Calculated properties

α-GeSe; DFT (LDA) (remark: without LO-TO splitting); highest optical phonon frequency at Γ: 217 cm⁻¹ [experiment: GeSe (gamma, hexagonal layered, P63mc): highest zone-centre phonon = 269 cm⁻¹ (Raman spectroscopy)]
AgZr2 intermetallic in I4/mmm; EAM (force field) (remark: doubtful: it relaxed to a cell whose proportions differ from the given one's by over 8%; without LO-TO splitting); highest optical phonon frequency at Γ: 179 cm⁻¹